First-principles data

We ran HSE06 on Au2Sr2Ge3 (Cmcm, No. 63) and found that its calculated band gap is 0.00 eV.
We ran r²SCAN+rVV10 on aluminum chloride (R-3, No. 148) and found that its volume is 22.0 Å³/atom. As measured, AlCl3 (C2/m) has a volume of 22.09 Å³/atom (diffraction).
We ran HSE06 on a neutral fluorine interstitial defect (F(i)) in h-lithium manganese borate (36-atom cell) (remark: not the ground state) and found that its largest shift of a host atom is 0.708 Å.
When bismuth on the silicon site (Bi(Si)) (9-fold site) in Ni6LaSi4 (P-6m2, No. 187) (1 in 12) is calculated with MACE-MPA-0 (machine-learned potential), the substitution energy is 2.60 eV.
When Y3GaO (Cmcm) is calculated with MACE-MPA-0 (machine-learned potential), the formation energy is -1.50 eV/atom.
We ran HSE06 on Sb4In2Se3S5Cl2 (P1) (remark: doubtful: it includes the strain energy of another functional's geometry) and found that its energy of mixing from Sb2InSe4Cl and Sb2InS4Cl in the C2/m structure is 12.80 meV/atom.
When the (0 1 0) face of Cd3MgSSe3 (Cm, No. 8) (6.4 Å film) is calculated with PBEsol, the surface energy is 0.38 J/m2.
When Ta2WMn (P4/mmm) is calculated with r2SCAN, the elastic Debye temperature is 320.7 K.
When silver on the zinc site (Ag(Zn)) (site 3 of 5) in Zn5MgO6 (Pm, No. 6) (1 in 10) is calculated with r2SCAN, the lattice constant a is 5.601 Å, the lattice constant b is 3.243 Å, the lattice constant c is 7.983 Å, the mean distance from the doped site to its 4 nearest neighbours is 2.190 Å and the change in volume per atom is 2.437 %.
When the (0 1 0) face of Co2Mn (Cmcm, No. 63) (12.7 Å film) is calculated with PBEsol, the density of states within about 0.2 eV of the Fermi level is 1.327 states/eV per atom, the spin polarisation near the Fermi level is -15.67 % and the largest spin moment on one atom is 1.203 μB.
When Co substituting for In (site 1 of 2) in InSb-IV (Cmcm) (1 in 12) is calculated with vdW-DF2, the density of states within about 0.4 eV of the Fermi level is 0.470 states/eV per atom.
We ran optPBE-vdW on Hf3Te2 (I4/mmm, No. 139) and found that its density of states within about 0.4 eV of the Fermi level is 0.623 states/eV per atom.
When TaIr17Al54 (R3m) is calculated with r2SCAN, the density of states within about 0.4 eV of the Fermi level is 0.169 states/eV per atom.
When TaZrCrC3 (Imm2, No. 44) is calculated with PBEsol, the density of states within about 0.2 eV of the Fermi level is 0.487 states/eV per atom, the spin polarisation near the Fermi level is 38.85 %, the shear modulus (Hill average) is 168.8 GPa, the Young's modulus (Hill average) is 416.8 GPa, the largest spin moment on one atom is 1.776 μB and the Poisson's ratio (Hill average) is 0.235.
We ran HSE06 on bromine on the tellurium site (Br(Te)) (4-fold site) in TiZrTe3 (P-1, No. 2) (1 in 18) and found that its substitution energy is 0.35 eV.
We ran PET-OMat-S (machine-learned potential) on copper on the silver site (Cu(Ag)) in AgCo4Ta (F-43m, No. 216) (1 in 4) and found that its substitution energy is -0.42 eV.
We ran rev-vdW-DF2 on a neutral vacant tantalum site (Va(Ta)) (site 1 of 2) in ordered Ta0.375Nb0.625P (Amm2, No. 38) (32-atom cell, from the pure elements) (remark: doubtful: it includes the strain energy of another functional's geometry) and found that its formation energy is 4.39 eV.
We ran PET-MAD-S 1.6 (machine-learned potential) on thallium on the aluminum site (Tl(Al)) in AlCo2Si2 (P-3m1, No. 164) (1 in 6) and found that its substitution energy is 3.79 eV.
When Gd substituting for Y in Y2Pt3NiGe4 (C222) (1 in 6) is calculated with PET-OMat-S (machine-learned potential), the substitution energy is 0.00 eV.
When Sn4RbCsBr10 (I422, No. 97) is calculated with PBEsol (remark: doubtful), the mean electron effective mass is 0.39 m_e.
When the (1 1 0) face of Al3Mn4Ta (P4/mmm, No. 123) (6.3 Å film) is calculated with HISS, the largest spin moment on one atom is 4.213 μB.
When titanium on the zirconium site (Ti(Zr)) in dizirconium carbide (P-3m1, No. 164) (5.56% Ti) is calculated with vdW-DF-cx, the density of states within about 0.4 eV of the Fermi level is 0.847 states/eV per atom.
We ran r²SCAN+D3(BJ) on a sheet of AlPS4 (C2/m) (3 layers) and found that its mean electron effective mass is 0.47 m_e.
We ran HSE06 on FeCaBa2Se6 (C2/m, No. 12) and found that its largest spin moment on one atom is 3.484 μB.
When PdSr3Ba (Cmc21, No. 36) is calculated with PBEsol, the calculated band gap is 0.00 eV.
When the (1 1 0) face of Zn2RuTi3 (P4/mmm, No. 123) (10.9 Å film) is calculated with HSE06, the density of states within about 0.2 eV of the Fermi level is 0.636 states/eV per atom.
When a neutral aluminum-on-phosphorus antisite defect (Al(P)) (next to 2 Al and 2 B) in Al3GaB2P6 (C2, No. 5) (36-atom cell) is calculated with DD-RSH-CAM, the calculated widest gap near the Fermi level is 1.165 eV and the calculated gap between filled and empty levels is 1.165 eV.
We ran r2SCAN on Sn7Ni4Sr4Si (Cm, No. 8) and found that its formation energy is -0.51 eV/atom.
We ran rev-vdW-DF2 on magnesium on the tin site (Mg(Sn)) in SnPd2 (Pnma, No. 62) (1 in 8) (remark: doubtful: it includes the strain energy of another functional's geometry) and found that its substitution energy is -0.72 eV.
We ran r²SCAN+SOC on aluminum on the indium site (Al(In)) in In2Ir2Sr (I4/mmm, No. 139) (1 in 10) and found that its density of states within about 0.4 eV of the Fermi level is 0.499 states/eV per atom.
When copper on the molybdenum site (Cu(Mo)) in Cr3Si-type SnMo3 (1 in 24) is calculated with r2SCAN, the density of states within about 0.4 eV of the Fermi level is 0.570 states/eV per atom.
When CoRuMoSi3 (R3m, No. 160) is calculated with HSE06, the density of states within about 0.4 eV of the Fermi level is 0.256 states/eV per atom.